Task: estimate the DFT (PBEsol) result for the uranium nickel antimonide UNiSb$_{2}$ (space group No. 129) (remark: not the ground state).
Answer: lowest optical phonon frequency at Γ (imaginary shown as negative) -32.69 cm-1

In experiments on AlN (P63mc), the band gap is 6.2 eV (wurtzite, 300 K, direct).
Q: What does DFT-LDA give for wurtzite AlN?
A: The computed bandgap is 4.3 eV.

Q: What does DFT (PBEsol) give for the titanium nitride Ti$_{4}$N$_{5}$ (space group No. 87) (sheared by +5.4% between the [110] and [001] axes)?
A: The power reflection coefficient at 589 nm is 40.22 %, the 589 nm refractive index is 3.091, the 193 nm refractive index is 2.079 and the extinction coefficient at 193 nm is 2.083.

Q: What does HSE06 hybrid DFT give for Mg$_{2}$Pb$_{2}$SbPAs$_{2}$ (space group No. 1)?
A: The computed minimum vertical band gap is 0.340 eV.

Q: What does SCAN+rVV10 give for SnTe (space group I41md)?
A: The mean density of states in a window of roughly ±0.2 eV centred on E$_{F}$ is 0.466 states/eV per atom and the average band velocity magnitude at E$_{F}$ is 4.145 10⁵ m/s.

Task: estimate the PET-OMat-S (machine-learned potential) result for intermetallic Ca$_{2}$ZnSn (space group No. 225).
Answer: G$_{H}$ 24.42 GPa, Hill Young's modulus E$_{H}$ 59.14 GPa, c$_{11}$ 57.68 GPa, c$_{12}$ 22.26 GPa, c$_{44}$ 30.29 GPa and ν$_{H}$ 0.211

Q: What does rev-vdW-DF2 give for P$_{8}$O$_{9}$ (space group No. 166)?
A: The volume per atom is 13 Å³/atom.

Q: What does SevenNet-0 (machine-learned potential) give for HfZrV2C2N2 (space group C2/m)?
A: The lowest optical phonon frequency at Γ (imaginary shown as negative) is -159.9 cm-1.

Task: estimate the DFT (PBEsol) result for V$_{2}$Pt$_{2}$S$_{6}$TeSe (space group No. 8) (cell parameters taken from Nb$_{2}$Pt$_{2}$S$_{6}$TeSe).
Answer: magnetization M 0.2 μ_B/atom

Task: estimate the optB88-vdW result for intermetallic FeIr$_{2}$Al$_{3}$ (space group No. 123).
Answer: computed bandgap 0.0 eV

Experimentally, unstrained Ba3SrNb2O9 (P63/mmc) has a volume of 16.33 Å³/atom (diffraction).
Task: estimate the MACE-MPA-0 (machine-learned potential) result for the barium strontium niobium oxide Ba$_{3}$SrNb$_{2}$O$_{9}$ (space group No. 164) (+1.2% [11-20] uniaxial strain).
Answer: volume per atom 16 Å³/atom

Q: What does DFT-LDA give for C$_{8}$H$_{18}$N$_{2}$Te$_{4}$ (space group No. 12)?
A: The electron band mass is 1.27 mₑ.

Q: What does MS0 give for the palladium silicide Pd$_{2}$Si$_{3}$ (space group No. 194)?
A: The volume per atom is 16 Å³/atom.

Task: estimate the r2SCAN+rVV10 result for Zr2Pt2Se5Te3 (space group Pm) (-0.8% uniaxial strain along [100]).
Answer: longest Se–X distance (X = first-shell neighbor) 2.799 Å and average transverse strain 0.195 %

Q: What does r2SCAN meta-GGA give for the yttrium indium selenide Y$_{7}$In$_{2}$Se$_{3}$ (space group No. 12) (biaxially strained by +3% in the (001) plane, cell otherwise fixed)?
A: The mean density of states in a window of roughly ±0.4 eV centred on E$_{F}$ is 0.788 states/eV per atom, the E(ε) − E(0) is 18.72 meV atom⁻¹ and the avg. in-plane stress (+ = tension) is 3.484 GPa.

Q: What does DFT (PBEsol) give for the cesium gold hydride Cs$_{4}$AuH$_{3}$ (space group No. 69) (Fmm2-type ordering)?
A: The volume per atom is 35 Å³/atom.

Task: estimate the r2SCAN meta-GGA result for the cadmium mercury zinc telluride Cd$_{2}$Hg$_{2}$ZnTe$_{5}$ (space group No. 119).
Answer: computed minimum vertical band gap 0.426 eV

Q: What does r2SCAN+rVV10 give for the sodium copper cadmium sulfide NaCuCdS$_{2}$ (space group No. 156) (remark: doubtful)?
A: The hole effective mass (harmonic mean over directions) is 0.335 mₑ.

Q: What does EAM (force field) give for intermetallic Co$_{2}$PtNi (space group No. 38) (under biaxial strain of -3% in the (100) plane)?
A: The volume per atom is 11 Å³/atom.

Task: estimate the r2SCAN meta-GGA result for Cd$_{3}$ZnS$_{2}$Te$_{2}$ (space group No. 6).
Answer: electron band mass 0.12 mₑ

Task: estimate the optPBE-vdW result for CaEu2Al6Ge6 (space group P-31m) (-4.5% biaxial strain in the (0001) plane).
Answer: mean density of states in a window of roughly ±0.4 eV centred on E$_{F}$ 0.869 states/eV per atom, electron spin polarization in an energy window around E$_{F}$ 87.77 % and maximum site-projected spin moment 6.545 μB

Experimentally, TiO2 (rutile, P42/mnm) has a Debye temperature of 778.1 K (298 K, from elastic constants, Hill average of single-crystal elastic constants, resonance).
Q: What does HSE06 hybrid DFT give for baddeleyite TiO$_{2}$?
A: The Debye temperature (elastic) is 722.1 K.

Q: What does PBEsol+DMFT give for Ta4RuFe3 (space group P4/mmm)?
A: The computed bandgap is 0.0 eV.

Task: estimate the N12 result for the manganese titanium vanadium oxide MnTiVO$_{4}$ (space group No. 8) (remark: not the ground state).
Answer: mean density of states in a window of roughly ±0.2 eV centred on E$_{F}$ 0.681 states/eV per atom, electron spin polarization in an energy window around E$_{F}$ 46.89 % and maximum site-projected spin moment 4.091 μB